Simulation summary

r²SCAN+rVV10 run on Sn6SiO8 (F-43m) finished: a = 10.28 Å, density ρ = 5.305 g/cc, average nearest-neighbour interatomic distance = 1.936 Å, mean nearest-neighbour distance of O = 1.864 Å
PET-MAD-S 1.6+D3(BJ) (machine-learned potential) run on Sc2LaH3At6 (Cm) finished: compression modulus = 30 GPa
GGA-PBEsol run on MgSr2Ba (Fm-3m) finished: direction-averaged ρλ = 36.31 10⁻¹⁶ Ω m², VRH Poisson's ratio = 0.224, polycrystalline P-wave velocity = 2.866 km s⁻¹, transverse sound velocity v_t of the polycrystalline aggregate = 1.710 km s⁻¹, Debye temperature from elastic constants = 161.6 K
optB88-vdW run on L12 InPt3, uniaxially strained by +0.75% along [111] finished: computed band gap E_g = 0.00 eV [expt.: unstrained InPt3 (Cu3Au type, Pm-3m): band gap 0 eV (a metal, no gap)]
PET-MAD-S 1.6 (machine-learned potential) run on TiGaTa2C4 (P2/m) finished: lowest zone-center optical phonon frequency (negative if imaginary) = 94.15 cm-1
r²SCAN+D3(BJ) run on 1T-hafnium(IV) selenide, uniaxially strained by +1% along [0001] finished: lowest zone-center optical phonon frequency (negative if imaginary) = 105.5 cm-1, average lattice thermal conductivity at 300 K = 9.222 W m-1 K-1, lattice thermal conductivity perpendicular to the c axis at 300 K = 12.85 W m-1 K-1, c-axis lattice thermal conductivity at 300 K = 1.964 W m-1 K-1, direction-averaged lattice contribution to the thermal conductivity at 300 K with every element isotopically pure = 9.317 W m-1 K-1
PBEsol+U run on delafossite ScCuO2 (R-3m) finished: volume = 12.6 Å³ per atom [expt.: volume 12.75 Å³/atom (diffraction)]
WC run on NaZnAsO4 (I-4) finished: volume = 14.9 Å³ per atom
GGA-PBEsol run on V2WTaGe2 (P4mm) finished: density of states N(E) averaged over approximately E_F ± 0.2 eV = 0.712 states/eV per atom
GGA-PBEsol run on Ag4NiCo (P4/mmm), same cell size and shape as CoNiCu4 finished: density of states N(E) averaged over approximately E_F ± 0.2 eV = 0.622 states/eV per atom, spin polarisation near the Fermi level = -46.31 %, maximum spin magnetic moment on a single atom = 1.351 μ_B
r²SCAN run on Mo2RuAg (P4mm) finished: volume = 15.7 Å³ per atom
PET-OMat-S (machine-learned potential) run on CaLaLuZn (I4/mmm) finished: volume = 31.1 Å³ per atom